VTaC2 [C2/m], (100) surface, 6.5 Å film by PET-MAD-S 1.6 (machine-learned potential) → surface formation energy 1.61 J/m2
M-YTaO4 [C2/c], (110) surface, 4.7 Å film by HSEsol → VBM depth below vacuum 7.42 eV
CoNa2O4Sn [P2/m], Sb dopant on a Sn site (Sb(Sn)), 1/4 substitution by r2SCAN (remark: doubtful) → substitution energy E_sub 2.00 eV
BrF6HgP [P1] by HSE06+D3 (remark: doubtful) → direction-averaged hole mass mh (harmonic mean) 5.367 m_e
GeO2 [Ama2], In dopant on a Ge site (In(Ge)), 1/12 substitution by HISS (remark: doubtful) → calculated widest gap in the density of states around EF 3.394 eV [experiment: undoped GeO2 (rutile, P42/mnm): band gap 4.68 eV (10 K, optical absorption)]
Sc2InN, (10-10) film, about 14 Å thick (on the ordered crystal's own axes), with Ga for the outermost In by r2SCAN → work function Φ 3.38 eV
LaTiO3 [R-3c] by PBEsol+DMFT → largest long-lived d-shell local moment in the paramagnetic state 0.377 μ_B, maximum instantaneous local moment of a d shell 1.352 μ_B
CaGe2PdRh [I-4m2], neutral Rh antisite on the Ge site (Rh(Ge)), 25-site supercell, all Δμ = 0 relative to the elemental phases by PET-MAD-S 1.6 (machine-learned potential) → formation energy 1.08 eV
Bi2Te3, neutral Bi vacancy defect (Vac(Bi)) (5-fold site) in a sheet, supercell size: 30 atoms by PBEsol → total spin moment per cell 1 μ_B, highest spin magnetic moment among all atomic sites 0.264 μ_B
Al4Pd5Ta(101) slab [P4/mmm], 11.6 Å thick by PBEsol → work function Φ 4.42 eV
Pd3Sr2(110) slab [Cmce], 9.7 Å thick by r2SCAN → mean nearest-neighbour (NN) spacing 2.788 Å, film thickness (nucleus to nucleus) 8.626 Å, separation of the closest pair of atoms 2.619 Å
Ta6W5Co [Immm] by PET-OMat-S (machine-learned potential) → volume 16.7 A^3/atom
C2Mg [P42/mnm], Cl dopant on a Mg site (Cl(Mg)), 1/16 substitution by r²SCAN+rVV10 → total spin moment per cell 1 μ_B, highest spin magnetic moment among all atomic sites 0.304 μ_B
CoW(11-20) slab [R-3m], 8.0 Å thick by PBEsol+DMFT → largest long-lived d-shell local moment in the paramagnetic state 0.496 μ_B, maximum instantaneous local moment of a d shell 1.552 μ_B, mass enhancement m*/m 1.603
HgNa2Se4Sn(100) slab [I-4], 13.5 Å thick by r2SCAN → surface formation energy 0.22 J/m2
scheelite GeO4Zr, Sn dopant on a Ge site (Sn(Ge)), 1/4 substitution by HSE06 → a 4.924 Å, c-axis length 10.56 Å, average distance from the dopant site to its 4 nearest neighbors 1.943 Å, ΔV_atom/V_atom 2.651 %